Simulation summary

| Compound | Symmetry | Case | Method | Remark | Result | experiment |
|---|---|---|---|---|---|---|
| MoGeO4 | P-42_1m | - | DFT-PBEsol | - | DOS within ~0.4 eV of EF 0.368 states/eV per atom; degree of spin polarisation around EF 14.08 %; largest on-site spin moment 1.158 Bohr magnetons | - |
| InScZnO4 | R3m | +2% biaxial strain in the (0001) plane, other dimensions held | DFT-r2SCAN | doubtful: two programs disagree under PBEsol | hole effective mass (harmonic mean over directions) 2.396 mₑ | - |
| Hf5TaNbC3 | P3m1 | - | DFT-r2SCAN | - | DOS within ~0.2 eV of EF 0.520 states/eV per atom | - |
| C3H6N6O5 | P2_1/c | at p = 6 GPa | DFT-r2SCAN | doubtful | me* 4.92 mₑ | - |
| Rh4CoSi2 | R-3m | - | DFT-r2SCAN | - | net magnetization 0.34 μ_B/atom | - |
| PbCu2O2 | I4_1/amd | - | mBJ | - | calculated Eg^dir 1.045 eV | PbCu2O2 (C2/c): band gap 1.7 eV (powder, optical measurement) |
| D019 Fe3Ga | - | biaxially strained by +3% in the (0001) plane, cell otherwise fixed | DFT-PBEsol | - | mean NN distance 2.518 Å; min. Ga–1NN distance 2.600 Å; longest Ga bond length in the first coordination shell 2.624 Å | - |
| CdIn2SnAs3P | Cc | - | DFT-r2SCAN | - | ρ 5.360 g/cm^3; mean NN distance 2.587 Å; cell parameter a 12.14 Å; cell length b 8.567 Å; c-axis length 8.539 Å; lattice angle β of the conventional cell 90.09 deg | - |
| Ge6H14O5 | C2 | at 3 GPa | HSE06+D3 | - | calculated E_gap 4.51 eV | - |
| Cs5CuAs2 | R-3m | - | DFT-r2SCAN | - | hole effective mass (harmonic mean over directions) 0.876 mₑ | - |
| Ba2SrPbS4 | P2/m | - | DFT-PBEsol | - | volume 28.9 A^3/atom | - |
| ilmenite-type magnesium metagermanate | R-3 | - | DFT-PBEsol | - | volume 9.8 A^3/atom | volume 9.67 Å³/atom (diffraction) |